Simulation summary

With PET-OMAD-S (machine-learned potential), we obtain for Cu3Rh in Pm-3m a bulk modulus of 180 GPa. Calculations on wurtzite CdS in P63mc with r2SCAN meta-GGA yield a hole mass (harmonic mean over directions) of 0.381 m_e. Measurements on it find a hole mass of 0.8 m_e (density-of-states). Calculations on Sc2GaN3 in I4/mmm (-4.5% uniaxial strain parallel to [001]) with GGA-PBEsol (remark: doubtful: the gap is so narrow that the bands may be inverted) yield a hole mass (harmonic mean over directions) of 0.367 m_e. Calculations on ZB GaAs (-1.5% uniaxial strain parallel to [110]) with WC yield an energy relative to the unstrained cell of 1.812 meV/atom and a uniaxial stress, positive in tension of -1.690 GPa. With DFT-LDA, we obtain for delta-Pd2Al3 a volume of 15.4 Å³/atom. With r2SCAN meta-GGA, we obtain for CrB-type CaSi in Cmcm (under an applied pressure of 4 GPa) a volume of 22.3 Å³/atom. Experiment gives CaSi (Cmcm) at ambient pressure a volume of 24.22 Å³/atom (diffraction). Calculations on TiWN2 in P-6m2 with DFT-LDA (remark: without LO-TO splitting) yield a top optical phonon of 647 cm-1. With PET-OMAD-S (machine-learned potential), we obtain for TaTiC2 in P4/mmm a shear modulus (Hill average) of 171.1 GPa, a Young's modulus (Hill average) of 424.0 GPa, a highest zone-centre vibration of the computed cell of 658.4 cm⁻¹, an energy of mixing from TaC and TiC in the Fm-3m structure of -78.03 meV/atom, a Poisson's ratio (Hill average) of 0.239 and a longitudinal speed of sound in a polycrystal of 7.044 km/s. With GGA-PBEsol, we obtain for chalcopyrite CuGaTe2 a shear modulus (Hill average) of 26.57 GPa, a Young's modulus (Hill average) of 68.87 GPa, an elastic constant C11 of 79.42 GPa, an elastic constant C12 of 45.30 GPa and an elastic constant C13 of 44.57 GPa. Measurements on it find a Young's modulus of 60.4 GPa (chalcopyrite, ultrasound). With GGA-PBE, we obtain for body-centered cubic Nb a density of states within about 0.2 eV of the Fermi level of 1.532 states/eV per atom and a mean Fermi velocity of 5.561 10⁵ m/s. Calculations on TiSiC2 in P-4m2 with GGA-PBEsol yield a mean electron mass of 0.50 m_e. Calculations on ordered CdS0.5Te0.5 in P3m1 with rSCAN yield a calculated smallest direct gap of 0.432 eV. With r2SCAN meta-GGA, we obtain for Y2C in R-3m a resistivity times mean free path, ρλ (in the basal plane) of 16.46 10⁻¹⁶ Ω m² and a resistivity times mean free path, ρλ (along c) of 49.32 10⁻¹⁶ Ω m². Calculations on LiNbO2 in P6_3/mmc ((0001) in-plane biaxial strain of -1.5%) with GGA-PBEsol yield a lattice constant a of 2.848 Å, a lattice constant c of 10.45 Å, a density of 5.967 g/cm³, a mean distance to the nearest neighbour of 2.093 Å, a shortest distance from Nb to its first shell of neighbours of 2.114 Å and a longest distance from Nb to its first shell of neighbours of 2.114 Å. In the lab, unstrained LiNbO2 (P63/mmc) shows a = 2.921, c = 10.459 Å (diffraction). Calculations on Hf2ZrCN2 in P3m1 with PET-OMat-S (machine-learned potential) yield a bulk modulus of 230 GPa. Calculations on Al in Fm-3m (under an applied pressure of 3 GPa) with PET-OMat-S (machine-learned potential) yield a volume of 15.9 Å³/atom. Measurements on Al (Fm-3m) at ambient pressure find a volume of 16.60 Å³/atom (diffraction). Calculations on Ag in Fm-3m (+3% [001]/[110] shear strain) with GGA-PBEsol yield an electron-phonon coupling constant λ of 0.122 and an electrons' mean free path at 300 K of 52.49 nm. As measured, unstrained Ag (Fm-3m) has an electron–phonon coupling constant of 0.13 (recommended thermodynamic lambda). Calculations on ordered Sc0.5Ga0.5YN2 in R-3m with GGA-PBEsol yield a hole mass (harmonic mean over directions) of 0.554 m_e. With SevenNet-l3i5 (machine-learned potential), we obtain for HfTa2C3 in I4/mmm a shear modulus (Hill average) of 163.4 GPa, a Young's modulus (Hill average) of 411.8 GPa, an elastic constant C11 of 495.3 GPa, an elastic constant C12 of 240.2 GPa, an elastic constant C13 of 123.9 GPa and an elastic constant C33 of 608.6 GPa. Calculations on TiVMoC2 in R3m with PET-OMat-S (machine-learned potential) yield a lowest optical phonon at the zone centre (negative if imaginary) of 144.3 cm⁻¹. Calculations on A15 Ta3Sb with SCAN yield a calculated band gap of 0.00 eV. In experiments on it, the band gap is 0 eV (a metal, no gap). Calculations on Au2Bi in Fd-3m (at 6 GPa) with GGA-PBEsol yield a Poisson's ratio (Hill average) of 0.390, a longitudinal speed of sound in a polycrystal of 3.488 km/s, a transverse speed of sound in a polycrystal of 1.483 km/s and an elastic Debye temperature of 183.9 K. In experiments on Au2Bi (cubic Laves phase, Fd-3m) at ambient pressure, the Debye temperature is 153 K (single crystal, calorimetric, low-temperature heat capacity). Calculations on Pt2Ga3 in P-3m1 with AM05 yield a volume of 16.4 Å³/atom. When Pt2Ga3 (P-3m1) is measured, the volume is 15.95 Å³/atom (diffraction). With PBE+D3(BJ), we obtain for berndtite (SnS2) in P-3m1 ((0001) in-plane biaxial strain of -1%) an elastic constant C13 of 13.94 GPa, an elastic constant C33 of 31.53 GPa, an elastic constant C44 of 10.42 GPa and a Poisson's ratio (Hill average) of 0.243. When unstrained SnS2 (2H (also labelled 1T), trigonal berndtite, P-3m1) is measured, the C33 is 39 GPa (single crystal, 295 K, rho*v_L^2 from time-domain Brillouin scattering velocity). Calculations on RhPtAl2 in P4/mmm with GGA-PBEsol yield an energy of formation of -1.01 eV/atom. With DFT-LDA, we obtain for cubic SrF2 in Fm-3m (at 12 GPa) a volume of 13.6 Å³/atom. As measured, SrF2 (Fm-3m) at ambient pressure has a volume of 15.54 Å³/atom (diffraction). With GGA-PBEsol, we obtain for AlB2-type YB2 (under an applied pressure of 8 GPa) a lattice constant a of 3.226 Å, a lattice constant c of 3.770 Å, a density of 5.401 g/cm³, a mean distance to the nearest neighbour of 2.125 Å, a shortest distance from B to its first shell of neighbours of 1.863 Å and a longest distance from B to its first shell of neighbours of 1.863 Å. Experiment gives YB2 (AlB2 type, P6/mmm) at ambient pressure a = 3.304, c = 3.846 Å and a density of 5.05 g/cm³ (calculated from lattice parameters). With MS2, we obtain for Li3Sb in Fm-3m (remark: doubtful: it includes the strain energy of another functional's geometry) an energy of formation of -0.65 eV/atom. With RPBE, we obtain for Nb4Ru2CN in P-3m1 a calculated band gap of 0.00 eV. Calculations on HfSnS4 in I-4 with PET-OMAD-S (machine-learned potential) yield a volume of 28.0 Å³/atom. With GGA-PBEsol, we obtain for TiMoC in I-4m2 (remark: doubtful) a resistivity times mean free path, ρλ (along c) of 16.58 10⁻¹⁶ Ω m². With PBE0, we obtain for GaAl2N3 in P3m1 a calculated band gap of 5.00 eV. In the lab, GaAl2N3 (alloy, P63mc) shows a band gap of 4.87 eV (film, optical transmittance and reflectance).